First-principles data

We ran HISS on Sn3TiS3Se5 (P3m1, No. 156) and found that its theoretical band gap is 1.2 eV.
When intermetallic YRh2Al2 (Fmmm, No. 69) is calculated with HISS, the theoretical band gap is 0.0 eV.
We ran DFT-PBEsol on ZnBa2O2I2 (C2/m, No. 12) and found that its theoretical band gap is 3.5 eV.
We ran DFT (LDA) on GaAlB2As4 (Amm2) and found that its theoretical band gap is 0.7 eV.
When intermetallic VCrNi8 (P4/m, No. 83) (biaxially strained by +2.4% in the (001) plane) is calculated with DFT-r2SCAN, the theoretical band gap is 0.0 eV.
We ran DFT-HSE06 on ordered TaIn0.5Al0.5 (I-4m2, No. 119) (keeping the Zr2InAl lattice) and found that its theoretical band gap is 0.0 eV.
When silver telluride (Ag2Te) (Cmcm, No. 63) is calculated with HSEsol, the theoretical band gap is 0.8 eV. In experiments on Ag2Te (P21/c), the band gap is 0.06 eV.
When Ba2PdCuP2 (Amm2) is calculated with DFT-HSE06, the theoretical band gap is 0.0 eV.
When Sr2Pd2Au2Si3Ge (C2) is calculated with GAM, the theoretical band gap is 0.0 eV.
When intermetallic Ta3Rh (Pm-3n, No. 223) is calculated with OFR2, the theoretical band gap is 0.0 eV. As measured, Ta3Rh (Pm-3n) has a band gap of 0 eV (A15, a metal, no gap).
When aluminum phosphide (AlP) (P4_2/mnm, No. 136) (biaxially strained by +3% in the (100) plane) is calculated with DFT-HSE06, the theoretical band gap is 2.1 eV. Experimentally, unstrained AlP (phase not stated) has a band gap of 2.45 eV (approximate).
We ran DFT-PBEsol on Cu2MgGeTe4 (I-42m, No. 121) (under 8 GPa pressure) and found that its theoretical band gap is 0.2 eV.
We ran r2SCAN-L on BaSrCa2Pt (P4/mmm) and found that its theoretical band gap is 0.0 eV.
We ran DFT-HSE06 on WAs2 (C2/m) (+2.4% biaxial strain in the (010) plane) and found that its theoretical band gap is 0.0 eV.
When intermetallic CuAu2PdIn (P3m1, No. 156) is calculated with DFT-r2SCAN, the theoretical band gap is 0.0 eV.
When Cr7Ge (chromium germanide) (Pm-3, No. 200) (biaxially strained by -0.5% in the (001) plane) is calculated with HISS, the theoretical band gap is 0.0 eV.
We ran DFT-r2SCAN on ordered Sc0.5In0.25Ga0.25N (P2/m, No. 10) and found that its theoretical band gap is 2.0 eV.
We ran DFT (LDA) on Co4Al3Si (cobalt aluminum silicide) (Im-3m, No. 229) and found that its theoretical band gap is 0.0 eV.
We ran PBEsol+D3(BJ) on Li5PS (P4/mmm) and found that its theoretical band gap is 1.5 eV.
We ran HISS on ordered Mg2Ta0.5Nb0.5N3 (C2, No. 5) and found that its theoretical band gap is 3.1 eV.
When ScInSe2 (scandium indium selenide) (P6_3/mmc, No. 194) (biaxially strained by -2% in the (0001) plane) is calculated with GW (G₀W₀@HSE06), the theoretical band gap is 0.5 eV.
When RhNaSSe (R3m, No. 160) is calculated with PBEsol+DMFT, the theoretical band gap is 1.2 eV.
When LuScAl4S8 (lutetium scandium aluminum sulfide) (C2/m, No. 12) is calculated with DFT-HSE06, the theoretical band gap is 0.0 eV.
We ran evGW0@r2SCAN on MgBi4O8 (P-1) (+2% biaxial strain in the (001) plane) and found that its theoretical band gap is 2.2 eV.
We ran r2SCAN+SOC on intermetallic Hf2ZrGa3 (Cmmm, No. 65) and found that its theoretical band gap is 0.0 eV.
We ran DFT-HSE06 on SrAu4P2 (strontium gold phosphide) (R-3m, No. 166) and found that its theoretical band gap is 0.0 eV.
When Ba4As2HBr (R-3m) is calculated with MGGAC, the theoretical band gap is 1.8 eV.
When cadmium metastannate (CdSnO3) (Cmcm, No. 63) (keeping the SrSnO3 lattice) is calculated with HISS, the theoretical band gap is 2.9 eV. Measurements on unstrained CdSnO3 (Pnma) find a band gap of 3.0 eV (powder).
When ZnHf4N2S (P-6m2, No. 187) is calculated with MS-PBEl, the theoretical band gap is 0.0 eV.
We ran MS0 on Cd3Sn2Se2Te3 (R3m) and found that its theoretical band gap is 0.0 eV.
We ran LC-ωPBE on cobalt diarsenide (CoAs2) (P2_1/c, No. 14) and found that its theoretical band gap is 3.9 eV. Experiment gives CoAs2 (P21/c) a band gap of 0.35 eV (thermal gap, approximate).
When ordered Sc0.25Ga0.5Al0.25N (P3m1, No. 156) is calculated with DFT-HSE06, the theoretical band gap is 3.7 eV.